## orthorhombic intermetallic CoRhBi in Cmcm
r2SCAN+rVV10 results
largest atomic moment: 2.17 μB
magnetisation: 0.00 T
size of the spin polarisation at Fermi level: 0.00 %
lead of parallel spins over the best other order: -5 meV per magnetic atom

## orthorhombic Sc2SiSe5 in Imm2
r2SCAN+rVV10 results
formation energy: -1.38 eV per atom

## rhombohedral Nb4P3N in R-3m
r2SCAN+rVV10 results
calculated band gap: 0.00 eV

## tetragonal bismuth iron telluride Bi2FeTe5 in I4/mmm
r2SCAN+rVV10 results
density: 7.48 g/cm³
energy above competing phases: 198 meV/atom
cohesive energy: 2.83 eV/atom
states at Fermi level: 0.48 per eV per atom

## tetragonal intermetallic FePd2Be3 in P4/mmm
PBEsol results
density: 8.03 g/cm³
energy above competing phases: 33 meV/atom
states at Fermi level: 0.39 per eV per atom

## hexagonal intermetallic FeNi3 in P6_3/mmc, double counting: fixed, bands: r2scan, kelvin: 600
r2SCAN+DMFT at 600 K with a fixed double counting, paramagnetic results
paramagnet's gap by DMFT: 0.0 eV
paramagnet's largest lasting local moment along one axis by DMFT: 2.49 μB
largest instantaneous local moment along one axis by DMFT: 2.74 μB

## SrCaAu2As2 in P-6m2
r2SCAN+rVV10 results
magnetic moment: 0.00 μB per atom

## GeNb2O5 in P-1
r2SCAN results
formation energy: -2.47 eV per atom

## KNiCoSe2 in C222
r2SCAN results
shear modulus: 20 GPa
Young's modulus: 51 GPa

## orthorhombic intermetallic CoInSn2 in Immm
r2SCAN results
volume: 21.3 Å³ per atom

## MnCoSi3 in P-4c2
r2SCAN results
shear modulus: 128 GPa
Young's modulus: 316 GPa

## orthorhombic mercury bismuth phosphide Hg3Bi2P4 in F222
r2SCAN+rVV10 results
density: 8.08 g/cm³
energy above competing phases: 128 meV/atom
cohesive energy: 2.26 eV/atom
states at Fermi level: 0.15 per eV per atom

## trigonal ZrZn2GeN4 in P-3m1
r2SCAN results
density: 6.38 g/cm³
energy above competing phases: 298 meV/atom
cohesive energy: 4.39 eV/atom

## Mn2HfSe4 in P2/m
r2SCAN+rVV10 results
largest atomic moment: 4.30 μB
magnetisation: 0.00 T
lead of parallel spins over the best other order: -190 meV per magnetic atom

## monoclinic manganese molybdenum fluoride Mn2MoF7 in Cc, (111) facet
r2SCAN+U results
surface energy: 0.49 J/m²

## orthorhombic dichromium phosphide in Pnma
PBEsol results
volume: 11.4 Å³ per atom
observed: Cr2P (Imm2): volume 12.10 Å³/atom (diffraction)

## monoclinic ordered NiSe0.5S0.5 in P2_1/m
r2SCAN+rVV10 results
formation energy: -0.42 eV per atom

## monoclinic BF6P in P2_1
r2SCAN+rVV10 results
density: 2.20 g/cm³
energy above competing phases: 24 meV/atom
cohesive energy: 4.65 eV/atom

## CoWO3(SeO4) in P21
r2SCAN+U+rVV10 results
largest atomic moment: 2.59 μB
magnetisation: 0.00 T
lead of parallel spins over the best other order: -9 meV per magnetic atom

## monoclinic intermetallic Cu2NiIn in C2/m
r2SCAN results
volume: 14.1 Å³ per atom

## trigonal lithium scandium telluride LiScTe2 in P-3m1
r2SCAN+rVV10 results
volume: 25.5 Å³ per atom

## orthorhombic indium tungsten oxide In3WO6 in C222_1
r2SCAN results
formation energy: -1.82 eV per atom

## orthorhombic intermetallic ThZr3Ni2 in Fmm2
r2SCAN results
magnetic moment: 0.00 μB per atom

## triclinic Al2CuSbO6 in P-1
r2SCAN+rVV10 results
magnetic moment: 0.00 μB per atom